Calculated properties

Crystal	Space group	Case	observed	Method	Remark	Result
delta1-MoN	-	[112̄0]–[0001] shear strain: +2.4%	-	DFT-LDA	-	average DOS within approximately ±0.2 eV of the Fermi level 0.527 states/eV per atom; Fermi-surface average of v_F 6.326 10⁵ m/s; strain energy per atom 2.207 meV per atom; shear component of the stress tensor 3.196 GPa
trigonal Ga₃PSb₂	P3m1	-	-	HSE06 hybrid DFT	-	average DOS within approximately ±0.2 eV of the Fermi level 0.019 states/eV per atom
rhombohedral In₂Ga₂N₃Sb	R3m	at 8 GPa	-	r²SCAN+SOC	-	average DOS within approximately ±0.2 eV of the Fermi level 0.126 states/eV per atom
tetragonal MgYCu₂ intermetallic	P4/mmm	-	-	r2SCAN meta-GGA	-	average DOS within approximately ±0.2 eV of the Fermi level 0.513 states/eV per atom; Fermi-surface average of v_F 6.145 10⁵ m/s; direction-averaged ω_p 5.808 eV; Drude ħω_p (ab-plane component) 5.723 eV; Drude plasma energy ħω_p along the c axis 5.974 eV; (ρλ)_avg over directions 10.29 10⁻¹⁶ Ω m²
tetragonal Ge₅C	I4̄m2	-	-	TPSS	-	average DOS within approximately ±0.2 eV of the Fermi level 0.095 states/eV per atom
orthorhombic CdYAl₄ intermetallic	Immm	-	-	WC	-	average DOS within approximately ±0.2 eV of the Fermi level 0.326 states/eV per atom
CoWP2	P63/mmc	-	-	r2SCAN meta-GGA	-	average DOS within approximately ±0.2 eV of the Fermi level 0.459 states/eV per atom
gamma′-Co₄N	-	+3% biaxial strain in (111), no Poisson relaxation	Co4N (Pm-3m): ordered moment 1.75 μB (film, for Co, 17 K, polarised neutron reflectivity at 0.5 T)	AM05	-	average DOS within approximately ±0.2 eV of the Fermi level 1.398 states/eV per atom; near-E_F spin polarization -81.01 %; largest local magnetic moment (spin contribution) 1.924 Bohr magnetons; strain energy per atom 28.35 meV per atom; ⟨σ_∥⟩ (tension positive) 14.41 GPa
rhombohedral Sc₂NO	R3̄m	-	-	BEEF-vdW	-	average DOS within approximately ±0.2 eV of the Fermi level 0.294 states/eV per atom; Fermi-surface average of v_F 6.103 10⁵ m/s; direction-averaged ω_p 5.413 eV; Drude ħω_p (ab-plane component) 5.733 eV; Drude plasma energy ħω_p along the c axis 4.709 eV; (ρλ)_avg over directions 11.28 10⁻¹⁶ Ω m²
rhombohedral PdNi₂Sn₄ intermetallic	R3̄m	at 8 GPa	-	DFT (PBEsol)	-	average DOS within approximately ±0.2 eV of the Fermi level 0.315 states/eV per atom
hexagonal tantalum niobium indium carbide (TaNbInC)	P6̄m2	-	-	AM05	-	average DOS within approximately ±0.2 eV of the Fermi level 0.409 states/eV per atom
trigonal Ir₂CoAl₃ intermetallic	P3̄m1	-	-	rSCAN	-	average DOS within approximately ±0.2 eV of the Fermi level 0.435 states/eV per atom
MoZn2	R-3m	on the lattice of MoPd2	-	DFT (PBEsol)	-	average DOS within approximately ±0.2 eV of the Fermi level 0.534 states/eV per atom; Fermi-surface average of v_F 5.167 10⁵ m/s; direction-averaged ω_p 5.345 eV; Drude ħω_p (ab-plane component) 5.814 eV; Drude plasma energy ħω_p along the c axis 4.253 eV; (ρλ)_avg over directions 9.948 10⁻¹⁶ Ω m²
orthorhombic PdSe₂F	C222₁	uniaxially strained by +3% along [100]	-	DFT (PBEsol)	-	average DOS within approximately ±0.2 eV of the Fermi level 0.553 states/eV per atom; strain energy per atom 1.846 meV per atom; uniaxial tensile stress (negative in compression) 1.098 GPa
orthorhombic ScInSnAl intermetallic	Pmmm	-	-	DFT-LDA	-	average DOS within approximately ±0.2 eV of the Fermi level 0.454 states/eV per atom
tetragonal cobalt chromium sulfide (Co₂CrS₄)	P4̄2m	-	-	BEEF-vdW	doubtful: it relaxed to a cell whose proportions differ from the given one's by over 8%	average DOS within approximately ±0.2 eV of the Fermi level 0.751 states/eV per atom; near-E_F spin polarization 65.05 %; largest local magnetic moment (spin contribution) 0.898 Bohr magnetons